Li2IBr (space group P4/mmm) / PET-OMAD-S (machine-learned potential) / cell volume per atom 23 Å3/atom
NaYS2 (space group R-3m) / PET-OMAD-S (machine-learned potential) / G_VRH 32.26 GPa / E_Hill 78.84 GPa / Poisson's ratio (Hill) 0.222 / polycrystalline longitudinal sound velocity 5.223 km s⁻¹ / polycrystalline transverse sound velocity 3.123 km s⁻¹ / Debye temperature (elastic) 366.7 K
zinc-blende BP (space group F-43m), uniaxial strain ∥ [111]: +1%, transverse dimensions constant / GFN1-xTB (tight binding) / E_strained − E_unstrained 1.379 meV per atom / uniaxial stress (tension positive) 3.655 GPa
AuIn2 (space group Fm-3m) / PBEsol / bulk modulus 68 GPa
rock-salt RbCl (space group Fm-3m) / PBE / Poisson's ratio (Hill) 0.272 / polycrystalline longitudinal sound velocity 3.025 km s⁻¹ / polycrystalline transverse sound velocity 1.694 km s⁻¹ / Debye temperature (elastic) 167.7 K; vs experimental value: Poisson's ratio 0.299 (rock salt, 298 K, Hill average from single-crystal stiffnesses, ultrasonic pulse), longitudinal speed of sound 3.08 km/s (at 298 K), transverse speed of sound 1.65 km/s (rock salt, 300 K, Hill average of single-crystal elastic constants, resonance), Debye temperature 161.5 K (rock salt, from elastic constants)
K4HgP2 (space group R-3m) / LDA / cell volume per atom 33 Å3/atom; vs experimental value: volume 35.78 Å³/atom (diffraction)
RuAgCu2 (space group I-4m2) / PBEsol / mass density 10.46 g/cc / mean distance to the closest neighbouring atom 2.646 angstrom / a-axis lattice constant 3.742 angstrom / lattice parameter c 7.617 angstrom / avg. NN distance at the Ru site (12 neighbors) 2.662 angstrom
MAX-phase Ti2AlN, biaxially strained by +2.4% in the (0001) plane, cell otherwise fixed / PBEsol / mean distance to the closest neighbouring atom 2.278 angstrom / minimum first-shell coordination distance d_min of Al 2.852 angstrom / largest Al–ligand distance in the first coordination shell 3.036 angstrom
HfZr3C4 (space group Pm-3m) / rev-vdW-DF2 (remark: doubtful: it includes the strain energy of another functional's geometry) / ZrC–HfC mixing energy (Fm-3m endmembers as reference) 5.169 meV per atom
HfTaCN (space group P4/mmm) / PBE / cell volume per atom 11 Å3/atom
TiTa2Ru3 (space group P4/mmm) / LDA (remark: doubtful: it includes the strain energy of another functional's geometry) / ΔHf -0.4 eV per atom
C15 YRh2 / PET-OMAD-S (machine-learned potential) (remark: without LO-TO splitting) / highest optical phonon frequency at Γ 272 cm^-1
Pd / SevenNet-l3i5 (machine-learned potential) / bulk modulus 166 GPa; vs experimental value: bulk modulus 190.9 GPa (fcc)
WHfC2 (space group P-6m2) / PBEsol / mean density of states in a window of roughly ±0.2 eV centred on EF 0.308 states/eV per atom / average Fermi velocity 7.194 10⁵ m/s / ħω_p (directional average) 5.968 eV / ab-plane unscreened plasma frequency 5.148 eV / c-axis Drude plasma frequency 7.338 eV / direction-averaged resistivity scaling figure of merit (ρ0λ) 10.89 10⁻¹⁶ Ω m²
YGaN2 (space group P-4m2) / LDA (remark: without LO-TO splitting) / highest optical phonon frequency at Γ 622 cm^-1
Hf2TaC2N (space group P3m1) / PET-OMAD-S (machine-learned potential) / bulk modulus 261 GPa